Crystal	Symmetry	Case	Functional	Remark	Calculated E_gap [eV]	experimental value
Cd₃Mg₂ZnSe₅Te	Cm	-	r2SCAN	-	1.5	-
Pt₄NiAu	P4/mmm	(101)-oriented surface, 10.7 Å slab	HSE06	-	0.0	-
Ca₄AuZn	P4/mmm	-	HSE06	-	0.0	-
BiF₃	Pnma	(100)-oriented surface, 16.3 Å slab	AM05	-	4.3	-
YbCuSb	P6₃mc	(112̄0)-oriented surface, 6.7 Å slab	PBEsol	-	0.0	-
Ru₃Ge	P6₃/mmc	-	LDA	-	0.0	-
MgY8S4	I4/m	(101) surface, 11.0 Å film	HSE06	-	0.0	-
CdZn₂Se₃	Cc	(010)-oriented surface, 12.3 Å slab	HISS	-	2.8	-
GeSbTe₃	R3̄	two-dimensional (2D) nanosheet, number of layers: 2	HISS	-	1.1	-
Sr₂SiO₄	Fddd	(010)-oriented surface, 5.1 Å slab	HSE06	-	4.0	-
WNi₃	I4/mmm	-	PBEsol	-	0.0	-
CaSn₂Bi₂	Cmcm	(001)-oriented surface, 9.2 Å slab	HSE06	-	0.0	-
MgYCu₂	Fm3̄m	(110)-oriented surface, 9.3 Å slab	PBEsol	-	0.0	-
LiFeCl₄	I4̄	(100)-oriented surface, 8.4 Å slab	HSE06	-	3.6	-
HfNiSi₂	P4/nmm	-	r2SCAN	-	0.0	-
AuSn₄Sb₃	Pmn2₁	(110)-oriented surface, 12.0 Å slab	HSE06	-	0.4	-
SrCa₂Pd₂	P4/mbm	-	HSE06	-	0.0	-
VNi₂Ge	-	(010) surface slab, thickness: approx. 8 Å, indexing: ordered cell, substitution: Pd for outermost Ni	SOGGA	-	0.0	-
BaGa3Al	-	(100) film, about 11 Å thick, with In for the outermost Al	HSE06	-	0.0	-
Cs₂AlH₃F₂	Amm2	-	PBEsol	-	3.0	-
SrIrNiZn	R3m	(112̄0)-oriented surface, 6.3 Å slab	HSEsol	-	0.0	-
brannerite-type ZnV₂O₆	-	-	HSE06	-	3.6	band gap = 2.09 eV (powder, diffuse reflectance)
Cs₄AgAuBi₂	C2/m	-	HSE06	-	1.4	-
CeGa₂	P6/mmm	(112̄0)-oriented surface, 6.3 Å slab	HSE06	-	0.0	bulk CeGa2 (AlB2 type, P6/mmm): band gap = 0 eV (a metal, no gap)
Ge₅Te₆	C2/m	(110)-oriented surface, 17.5 Å slab	HSE06	doubtful: the cells may differ in a second way, such as a distortion that only some of them made, so their differences needn't come from the stated change	0.0	-
Hf2ScPdCu2Zn3	Amm2	-	WC	-	0.0	-
AlAsO₄	Cmmm	(100)-oriented surface, 12.0 Å slab	r2SCAN	-	0.0	-
Ga₂Al₂NP₃	P3m1	(112̄0)-oriented surface, 3.7 Å slab	HSE12	-	3.4	-
Sc₆Ru₅Co	Immm	(001)-oriented surface, 20.0 Å slab	HSE06	-	0.0	-
ZnCdSn₂S₂Cl₄	C2/m	-	HSE06	-	3.2	-
K₂CdCl₄	C2/m	-	HSE06	-	5.0	-
LuRhSn	P6̄2m	(101̄0)-oriented surface, 13.0 Å slab	HSE06	-	0.0	-